First-principles data

* CuSiO3 in Pmma, Ge substituting for Cu, 1 in 6: rVV10 (remark: not the ground state; doubtful: the cell isn't fully relaxed) calculated maximum bandgap in the neighbourhood of the Fermi energy 1.693 eV, calculated HOMO-LUMO energy gap ΔE_HL 0.439 eV [expt.: undoped CuSiO3 (dehydrated dioptase, R-3): band gap = 3.52 eV (powder, 300 K, UV-VIS reflectance)]
* In4Al2P3As3 in R3, No. 146: HSE06 hybrid DFT calculated maximum bandgap in the neighbourhood of the Fermi energy 1.370 eV, calculated HOMO-LUMO energy gap ΔE_HL 1.370 eV
* Y3Sc3In2N8 in Pm, No. 6: HSE06 hybrid DFT calculated maximum bandgap in the neighbourhood of the Fermi energy 1.579 eV, calculated HOMO-LUMO energy gap ΔE_HL 1.579 eV
* Ba3GeO5 in P-43m, No. 215: MS-PBEl calculated maximum bandgap in the neighbourhood of the Fermi energy 2.995 eV, calculated HOMO-LUMO energy gap ΔE_HL 2.995 eV
* InGeBr3 in P-1: HSE06 hybrid DFT calculated maximum bandgap in the neighbourhood of the Fermi energy 2.074 eV, calculated HOMO-LUMO energy gap ΔE_HL 2.074 eV
* Cd2Hg2ZnS5 in F222, No. 22, point defect Li_Hg, 1 of 6 replaced: HSE06 hybrid DFT calculated maximum bandgap in the neighbourhood of the Fermi energy 1.696 eV, calculated HOMO-LUMO energy gap ΔE_HL 0.000 eV
* Mn2SnS4 in Cmmm, No. 65: N12-SX calculated maximum bandgap in the neighbourhood of the Fermi energy 1.145 eV, calculated HOMO-LUMO energy gap ΔE_HL 1.145 eV, maximum local spin moment 4.316 μ_B
* TiS3 in P21/m, No. 11: optB88-vdW calculated maximum bandgap in the neighbourhood of the Fermi energy 0.317 eV, calculated HOMO-LUMO energy gap ΔE_HL 0.317 eV [expt.: band gap = 0.9 eV (77 K, photocurrent spectroscopy)]